First-principles data

We ran RPBE on NbNi₅Te₂ [I4/mmm, tetragonal] (compare: mixture) and found that its DFT-RPBE band gap energy Eg is 0.00 eV.

When AcPtAl [P4/nmm, tetragonal] (compare: elements) is calculated with RPBE, the DFT-RPBE band gap energy Eg is 0.00 eV.

We ran RPBE on KO3 [I4/mcm] (compare: mixture) and found that its DFT-RPBE band gap energy Eg is 1.17 eV.

We ran RPBE on Pb2HgF6 [P-62c] (compare: mixture) and found that its DFT-RPBE band gap energy Eg is 2.44 eV.

When LaOsI [P3̄m1, trigonal] (compare: mixture) is calculated with RPBE, the DFT-RPBE band gap energy Eg is 0.00 eV.

We ran RPBE on YWO₄Br [P1̄, triclinic] (compare: mixture) and found that its DFT-RPBE band gap energy Eg is 2.78 eV.

When Li2BiFe3O8 [P4332] (compare: mixture) is calculated with RPBE, the DFT-RPBE band gap energy Eg is 0.32 eV.

We ran RPBE on Hf₃Zr₂BSb₃ [P6₃/mcm, hexagonal] (compare: elements) and found that its DFT-RPBE band gap energy Eg is 0.00 eV.

We ran RPBE on Al5C3N [P63mc] (compare: mixture) and found that its DFT-RPBE band gap energy Eg is 0.86 eV. Measurements on Al5C3N (alloy, P63/mmc) find a band gap of 2.2 eV.

When La(OH)₃·5H₂O [Cm, monoclinic] (compare: mixture) is calculated with RPBE, the DFT-RPBE band gap energy Eg is 4.47 eV.

When LiBa2OsO6 [Fm-3m] (compare: elements) is calculated with RPBE, the DFT-RPBE band gap energy Eg is 0.00 eV.

We ran RPBE on Zn(OH)₂·2H₂O [C2, monoclinic] (compare: mixture) and found that its DFT-RPBE band gap energy Eg is 3.49 eV.

We ran RPBE on Hf₃Co₄NiB₂ [P4/mbm, tetragonal] (compare: elements) and found that its DFT-RPBE band gap energy Eg is 0.00 eV.

We ran RPBE on LaAuGe [P6₃mc, hexagonal] (compare: elements) and found that its DFT-RPBE band gap energy Eg is 0.00 eV.

When KAu3Se2 [P-3m1] (compare: mixture) is calculated with RPBE, the DFT-RPBE band gap energy Eg is 2.20 eV.

We ran RPBE on CaTmNiGe₃ [Cmmm, orthorhombic] (compare: mixture) (remark: 4f levels left out) and found that its DFT-RPBE band gap energy Eg is 0.00 eV.

When orthorhombic-II ZrO₂ (compare: structure) is calculated with RPBE, the DFT-RPBE band gap energy Eg is 3.07 eV. When ZrO2 (phase not stated) is measured, the band gap is 5.8 eV (gate oxide).

When RhPdAs [Pnma, orthorhombic] (compare: mixture) is calculated with RPBE, the DFT-RPBE band gap energy Eg is 0.00 eV.

We ran RPBE on Cs₂RbCaF₅ [Pmm2, orthorhombic] (compare: mixture) and found that its DFT-RPBE band gap energy Eg is 5.32 eV.

When Ru₇B₃ [P6₃mc, hexagonal] (compare: mixture) is calculated with RPBE, the DFT-RPBE band gap energy Eg is 0.00 eV. In the lab, it shows a band gap of 0 eV (a metal, no gap).

When PtO₂ [R3̄m, rhombohedral] (compare: structure) is calculated with RPBE, the DFT-RPBE band gap energy Eg is 1.61 eV. In the lab, PtO2 (P-3m1) shows a band gap of 1.8 eV (nanostructure, quoted from Jin et al.).

We ran RPBE on Sc₃B₅C [P6̄2m, hexagonal] (compare: elements) and found that its DFT-RPBE band gap energy Eg is 0.00 eV.

When CsCdAs [P6₃/mmc, hexagonal] (compare: structure) is calculated with RPBE, the DFT-RPBE band gap energy Eg is 0.00 eV.

When shandite-type Ni3Pb2Se2 [R-3m] (compare: mixture) is calculated with RPBE, the DFT-RPBE band gap energy Eg is 0.00 eV.

When Ba2CrPaO6 [P4/mbm] (compare: structure) is calculated with RPBE, the DFT-RPBE band gap energy Eg is 1.27 eV.

When BaMg₂Sb₂ [I4/mmm, tetragonal] (compare: structure) is calculated with RPBE, the DFT-RPBE band gap energy Eg is 0.54 eV.

We ran RPBE on LaNiSb [P6₃/mmc, hexagonal] (compare: mixture) and found that its DFT-RPBE band gap energy Eg is 0.00 eV.

When BiCuSeCl₂ [Pnma, orthorhombic] (compare: mixture) is calculated with RPBE, the DFT-RPBE band gap energy Eg is 0.71 eV. Measurements on it find a band gap of 1.33 eV (powder, 300 K, diffuse reflectance).

When Hf3GeO8 [Pca21] (compare: mixture) is calculated with RPBE, the DFT-RPBE band gap energy Eg is 2.70 eV.

When YNi₂Ge₂ [I4/mmm, tetragonal] (compare: unasked) is calculated with RPBE, the DFT-RPBE band gap energy Eg is 0.00 eV.

When K₂AgF₆ [C2/m, monoclinic] (compare: mixture) is calculated with RPBE, the DFT-RPBE band gap energy Eg is 0.55 eV.

We ran RPBE on Ti₂FeRh₅B₂ [P4/mbm, tetragonal] (compare: mixture) and found that its DFT-RPBE band gap energy Eg is 0.00 eV.